Calculated properties

Mo(111) with adsorbed COH | r²SCAN+rVV10//rev-vdW-DF2 (remark: the same calculation in rev-vdW-DF2 missed its lab check) | reaction energy to form it from the gases CH4, H2O and H2: 1.21 eV
RuAl(110) with 1.0 chlorine atoms per square nanometre on the terrace, etch step *AlCl + *Cl → AlCl2(g) (the Al is an adatom, and takes Cl from the terrace), simulation cell with a 1.00 nm² cross-section parallel to the surface | RPBE//r²SCAN+rVV10 (remark: not checked against measurements; a higher saddle may lie on the way; its electronic state is in doubt; r2SCAN+rVV10's magnetism here may be an artefact; the open-shell product is less sure) | overall activation energy with desorption included, taken as the largest climb from any state to a later one: 2.78 eV
a-InGaZnO4 obtained at a quenching rate of 270 K ps⁻¹, Ga atom (bonded to 5 O at 1.89 to 1.99 Å), defect-free, melt-quenched sample 6 | LAK on r²SCAN geometries (remark: such values missed their lab check; a learned potential made the glass; the sign means little, as η is near 1) | ⁷¹Ga quadrupolar coupling constant C_Q: 11.3 MHz
4H-SiC (P63mc), B on Si's site next to F on C's site, 4H polytype, charge +2, Cs symmetry, local vibrational mode: the 2nd highest of 2, mostly of atoms other than the defect's B and F, in a phonon gap | DFT-r2SCAN | fraction of the mode's kinetic energy localized on the defect's B atom: 0.03
Si(110) surface covered with SiO2, Si dangling bond (backed by three Si, a centre of the Pb family) near the interface, 0.9 Å into the Si from interface 1, total charge 0, reaction: Si• + H2O → Si-OH + H | RPBE + transition-state theory with a kT/h prefactor (remark: one path at one site in one model; the bonds that change differ from those named; the released atom ends up bonded, not free; not checked against measurements) | zero-point-corrected log10 of the reverse reaction rate in s⁻¹ at 125 °C: 3.1 | zero-point-corrected log10 of the reverse reaction rate in s⁻¹ at 400 °C: 7.4
amorphous In-Ga oxide (In:Ga = 1:5), O atom (bonded to 1 In and 2 Ga; 2.56 Å from the defect) at an O vacancy holding one H (charge +1; as H on metal; the missing O was bonded to 1 In and 3 Ga; nearest metals Ga at 2.0 Å, In at 2.3 Å, Ga at 2.4 Å, Ga at 2.9 Å and In at 3.6 Å) | LAK on r²SCAN geometries (remark: such values missed their lab check; a learned potential made the glass) | oxygen-17 quadrupolar coupling C_Q: 4.72 MHz
CsCl-type RhZn | r²SCAN + spin-orbit coupling (remark: not checked against measurements) | combined area of the spin-up and spin-down Fermi surfaces: 41.8 Å⁻² | average Fermi velocity: 7.75 ×10⁵ m/s | N(EF): 0.494 states/(eV atom)
fluorinated wurtzite ZnO(10-10), with 11.9 F per nm², surface O atom (bonded to 4 Zn; 1.7 Å below the adsorbate-free surface's top heavy atom) beside reacted HCOOH (split into CHO2 (on Zn) and H (on O)), surface coverage 0.75 nm⁻² | r²SCAN+rVV10 (remark: the surface is metastable, as it has a lower form; other products may be lower) | minimum bond distance r_min(O–Zn): 1.87 Å | longest O–Zn bond: 2.15 Å
amorphous Si3N4 with 4.3 NH2 and 4.3 NH per nm², tricarbonyl(trimethylenemethane)ruthenium adsorbed on a full inhibitor layer of hexafluoroacetylacetone (enol) (bound by Hhfac + NH2* → C5HO2F6* + NH3; 1.7 per nm²), less one molecule per cell,, 1.16 nm² cell | transition-state theory on rev-vdW-DF2//r²SCAN+rVV10 (remark: not checked against measurements; one patch of a glass that a learned potential made; the slab has a lower form; with estimated vibrations) | Arrhenius Ea for molecular desorption at 250 °C: 0.55 eV | 150 °C rate constant for desorption as the intact molecule, as log10(k/s⁻¹): 11.0 | 250 °C rate constant for desorption as the intact molecule, as log10(k/s⁻¹): 12.3
Fe on Pt(111) in pseudomorphic registry | r²SCAN+rVV10 | lower principal epitaxial strain with respect to its own bcc (110) (positive = tensile): -2.8 % | algebraically larger principal epitaxial strain, with the film's own bcc (110) as the unstrained reference (tensile positive): 19.1 % | equi-biaxial in-plane strain referenced to volume-matched fcc (111) (positive = tensile): 9.1 %
LaAuCd (P-62m), r2SCAN structure | DFT-r2SCAN | ballistic-limit conductance per cross-sectional area, current crossing the (0001) plane: 0.558 ×10¹⁵ S/m² | ballistic-limit conductance per cross-sectional area, current crossing the (10-10) plane: 0.416 ×10¹⁵ S/m² | ballistic-limit conductance per cross-sectional area, current crossing the (11-20) plane: 0.413 ×10¹⁵ S/m² | ballistic-limit conductance per cross-sectional area, current crossing the (10-11) plane: 0.541 ×10¹⁵ S/m²
an isolated pair of neutral B and Cd atoms, lowest electronic state found, head-on collision, by centre-of-mass energy | scalar-relativistic LDA (remark: not checked against measurements) | distance of closest approach at 1 eV: 1.698 Å | distance of closest approach at 3 eV: 1.555 Å | distance of closest approach at 10 eV: 1.319 Å | distance of closest approach at 30 eV: 1.066 Å | distance of closest approach at 100 eV: 0.808 Å | distance of closest approach at 300 eV: 0.603 Å
interstitial Ga in amorphous Al2O3, q = 0, ensemble mean over amorphous models, lowest-energy site in each | DD-PBE0 on r²SCAN geometries (remark: not checked against measurements; a learned potential made the glass; charge or spin leaves the guest in some cells; an electronic state is unsure) | E_sol (ref. free Ga atom): 0.06 eV
reaction NiCl2(NH3)(g) + e⁻ → NiCl2⁻(g) + NH3⁺(g) + e⁻ | ωB97M-V//ωB97X-D3(BJ) (remark: not checked against measurements) | thermochemical threshold Eth(0 K): 8.35 eV
P(OEt)3 adsorbed on bare Cu(111), coverage 0.67 per nm², intact | r²SCAN+rVV10 | net atoms-in-molecules (Bader) charge on the adsorbate: 0.10 e | work function change upon adsorption: -1.14 eV
KAu3Sn3 (Pmmn), cell setting with a < b < c | DFT-r2SCAN | unit-cell parameter a: 4.683 Å | lattice parameter b: 7.746 Å | lattice constant c: 9.389 Å [measured: a = 4.661, b = 7.659, c = 9.271 Å (293 K, diffraction, on the paper's own axes)]
gas-phase reaction HiPr-amd → CH3CH(CH3)NHC(CH3)NH + CH3CHCH2, HiPr-amd: N,N'-diisopropylacetamidine | r²SCAN-D4//PBE0-D3(BJ) (remark: not checked against measurements) | reaction enthalpy at 298 K: 75.8 kJ/mol
dried amorphous SiO2 surface with strained, exposed Si and a free OH density of 1.4 nm⁻², O atom (in CO2; bonded to C; accepting an H bond from O) of reacted CO2 (inserted into a surface Si-O bond), surface coverage 0.69 nm⁻² | r²SCAN on r²SCAN+rVV10 geometries (remark: one small patch, and a learned potential made the glass; the surface is metastable, as it has a lower form; other products may be lower) | ground-state Bader charge of O: -1.20 e | Bader charge on core-ionised O, counting the hole's positive charge: -0.66 e | change in adsorbate Bader electron population from the ground state to the core-hole state (overestimates electron transfer): 0.29
HfO2 (hafnium oxide) (Pca21), C substitutional on O, charge -1, spin 1/2, on the O site with 4 Hf at a mean 2.18 Å, about C1 symmetry, nucleus: Hf with 6 O at 2.05 to 2.26 Å and 1 C at 2.13 Å, 2.13 Å from the atom with the most spin | DD-PBE0 on HSE06 geometries (remark: the electron may be partly the host's own; the isotropic part lacks core polarization) | isotropic component of the ¹⁷⁷Hf hyperfine tensor: 7.15 MHz | axial hyperfine constant b of hafnium-177 with A∥ = a + 2b: 2.74 MHz
amorphous 1:2:1 indium-gallium-zinc oxide, O atom (bonded to 2 In and 2 Ga; 2.93 Å from the defect) at interstitial H (charge -1; as H on metal; nearest metals In at 1.8 Å, Ga at 2.2 Å, Ga at 2.7 Å, Zn at 3.1 Å and In at 3.1 Å) | LAK on r²SCAN geometries (remark: such values missed their lab check; a learned potential made the glass; usually not the lowest form at this charge) | oxygen-17 quadrupolar coupling C_Q: -2.07 MHz
the aqueous cleavage of the Ge-H bond of GeH3-H by HF2⁻, 3 further explicit waters, etchant at 1 mol/L, direct path with no adduct | DLPNO-CCSD(T)/CBS//B3LYP-D4 plus ωB97M-V/SMD solvation (remark: this method missed its lab check; the change with temperature is unreliable; ωB97M-V's barriers for Ge and SiGe are far above those from measured etch rates) | log10(k_Eyring/s⁻¹) per bond at 80 °C with 1 mol/L etchant: -9.7
LaSn (Cmcm), r2SCAN structure, axes c < a < b | HSE06 + Boltzmann transport with a constant mean free path (remark: the same calculation in r2SCAN missed its lab check; so anisotropic that a polycrystal's value can lie far from the mean) | weak-field ordinary Hall coefficient at 295 K with the magnetic field along the a axis: 0.760 ×10⁻¹⁰ m³/C | ordinary Hall coefficient R0 at 295 K in a weak field parallel to b (negative for electron-like carriers): 3.88 ×10⁻¹⁰ m³/C | ordinary Hall coefficient R0 in the low-field limit (T = 295 K, H ∥ c, negative for electrons): 5.47 ×10⁻¹⁰ m³/C | orientation-averaged normal Hall coefficient at 295 K (low field, negative for n-type conduction): 3.37 ×10⁻¹⁰ m³/C
reaction HC3N(g) + e⁻ → NCCC⁺(g) + H(g) + 2e⁻, parent molecule: cyanoacetylene | ωB97M-V//ωB97X-D3(BJ) | thermochemical threshold Eth(0 K): 17.48 eV
BCl3 + SiH3 → BCl2 + SiH3Cl (abstraction, gas phase) | PW6B95-D3(BJ)//ωB97X-D3(BJ) (remark: the same calculation in ωB97M-V missed its lab check on activation energies; the saddle lies below the separated products) | activation enthalpy ΔH‡ at 298 K for the doublet pathway from isolated reactants: 36.9 kJ/mol